Q: What does RPBE give for AlCmO$_3$ [R-3c, No. 167] (compare: elements)?
A: The V$_0$ (RPBE) is 11.12 A^3/atom, the RPBE formation energy is -2.907 eV atom⁻¹ and the largest magnetic moment on any atom in GGA-RPBE is 6.38 Bohr magnetons.

Q: What does RPBE give for rhombohedral Ba$_2$BiTaO$_6$ (compare: mixture)?
A: The V$_0$ (RPBE) is 16.56 A^3/atom and the RPBE formation energy is -2.367 eV atom⁻¹.

Task: estimate the RPBE result for BN [F-43m, No. 216] (compare: structure).
Answer: V$_0$ (RPBE) 6.05 A^3/atom and RPBE formation energy -1.006 eV atom⁻¹
As measured, it has a volume of 5.91 Å³/atom (diffraction) and a formation enthalpy of -266.8 kJ/mol (cubic (c-BN), 298 K, fluorine combustion calorimetry).

Q: What does RPBE give for TaCo2Ni7 [P4/nmm] (compare: mixture)?
A: The V$_0$ (RPBE) is 11.84 A^3/atom, the RPBE formation energy is -0.122 eV atom⁻¹ and the largest magnetic moment on any atom in GGA-RPBE is 1.94 Bohr magnetons.

Q: What does RPBE give for TaO$_2$ [P2$_1$/c, No. 14] (compare: mixture)?
A: The V$_0$ (RPBE) is 12.13 A^3/atom and the RPBE formation energy is -2.410 eV atom⁻¹.
Measurements on TaO2 (I41/a) find a volume of 11.31 Å³/atom (diffraction).

Task: estimate the RPBE result for KLi$_2$Be$_3$P$_3$ [P6$_3$/mmc, No. 194] (compare: mixture).
Answer: V$_0$ (RPBE) 16.72 A^3/atom and RPBE formation energy -0.500 eV atom⁻¹

Task: estimate the RPBE result for Lu$_3$Pt$_5$Al$_6$ [Immm, No. 71] (compare: mixture).
Answer: V$_0$ (RPBE) 17.89 A^3/atom and RPBE formation energy -1.082 eV atom⁻¹

Task: estimate the RPBE result for CaAl$_2$O$_4$ [P2$_1$/m, No. 11] (compare: mixture).
Answer: V$_0$ (RPBE) 10.93 A^3/atom and RPBE formation energy -2.824 eV atom⁻¹
In experiments on CaAl2O4 (P21/c), the volume is 12.76 Å³/atom (diffraction). In experiments on CaAl2O4 (orthorhombic), the formation enthalpy is -2326 kJ/mol.

Task: estimate the RPBE result for Li$_3$NbO$_4$ [P2/c, No. 13] (compare: structure).
Answer: V$_0$ (RPBE) 9.93 A^3/atom and RPBE formation energy -2.284 eV atom⁻¹
Measurements on Li3NbO4 (C2/m) find a volume of 9.48 Å³/atom (300 K, diffraction).

Task: estimate the RPBE result for LaAuAl [Imm2] (compare: elements).
Answer: V$_0$ (RPBE) 24.49 A^3/atom and RPBE formation energy -0.759 eV atom⁻¹

Task: estimate the RPBE result for (PH4)(HF2) [P-421m] (compare: mixture).
Answer: V$_0$ (RPBE) 11.16 A^3/atom and RPBE formation energy -0.734 eV atom⁻¹

Task: estimate the RPBE result for LiNiPO$_4$·3H$_2$O [P3, No. 143] (compare: mixture).
Answer: V$_0$ (RPBE) 8.96 A^3/atom, RPBE formation energy -1.221 eV atom⁻¹ and largest magnetic moment on any atom in GGA-RPBE 1.64 Bohr magnetons

Q: What does RPBE give for K$_4$RhO$_4$ [I4/m, No. 87] (compare: mixture)?
A: The V$_0$ (RPBE) is 21.03 A^3/atom, the RPBE formation energy is -1.057 eV atom⁻¹ and the largest magnetic moment on any atom in GGA-RPBE is 1.29 Bohr magnetons.

Task: estimate the RPBE result for NpRh$_2$Sn [Fm-3m, No. 225] (compare: elements).
Answer: V$_0$ (RPBE) 19.28 A^3/atom, RPBE formation energy -0.422 eV atom⁻¹ and largest magnetic moment on any atom in GGA-RPBE 3.19 Bohr magnetons

Task: estimate the RPBE result for NaCaSbO$_4$ [P2/m, No. 10] (compare: mixture).
Answer: V$_0$ (RPBE) 13.74 A^3/atom and RPBE formation energy -1.851 eV atom⁻¹

Q: What does RPBE give for Y2Te3 [R-3m] (compare: structure)?
A: The V$_0$ (RPBE) is 43.18 A^3/atom and the RPBE formation energy is -1.402 eV atom⁻¹.

Task: estimate the RPBE result for BiZnO$_2$Cl [P4mm, No. 99] (compare: mixture).
Answer: V$_0$ (RPBE) 19.50 A^3/atom and RPBE formation energy -1.199 eV atom⁻¹

Q: What does RPBE give for CsCu$_3$Se$_2$ [P-3m1, No. 164] (compare: mixture)?
A: The V$_0$ (RPBE) is 34.01 A^3/atom and the RPBE formation energy is -0.488 eV atom⁻¹.

Task: estimate the RPBE result for InHf$_2$NbO$_8$ [P1, No. 1] (compare: mixture).
Answer: V$_0$ (RPBE) 12.83 A^3/atom and RPBE formation energy -2.641 eV atom⁻¹

Task: estimate the RPBE result for Ru$_2$As [Pnma, No. 62] (compare: mixture).
Answer: V$_0$ (RPBE) 14.41 A^3/atom and RPBE formation energy -0.022 eV atom⁻¹

Task: estimate the RPBE result for LaY$_2$Ge$_6$ [P-4m2, No. 115] (compare: mixture).
Answer: V$_0$ (RPBE) 22.96 A^3/atom and RPBE formation energy -0.600 eV atom⁻¹

Task: estimate the RPBE result for Mg(ClO$_4$)$_2$ [I-4m2, No. 119] (compare: mixture).
Answer: V$_0$ (RPBE) 13.97 A^3/atom and RPBE formation energy -0.163 eV atom⁻¹
As measured, Mg(ClO4)2 (P21/c) has a formation enthalpy of -135.97 kcal/mol (298 K). As measured, Mg(ClO4)2 (P21/c) has a volume of 12.82 Å³/atom (296 K, diffraction).

Q: What does RPBE give for Na$_2$Mn$_3$Cl$_8$ [R-3m, No. 166] (compare: mixture)?
A: The V$_0$ (RPBE) is 26.40 A^3/atom, the RPBE formation energy is -1.346 eV atom⁻¹ and the largest magnetic moment on any atom in GGA-RPBE is 4.45 Bohr magnetons.
Experiment gives Na2Mn3Cl8 (R-3m) a volume of 24.19 Å³/atom (diffraction).

Task: estimate the RPBE result for Th7Fe3 [P63mc] (compare: elements).
Answer: V$_0$ (RPBE) 25.96 A^3/atom, RPBE formation energy -0.100 eV atom⁻¹ and largest magnetic moment on any atom in GGA-RPBE 0.00 Bohr magnetons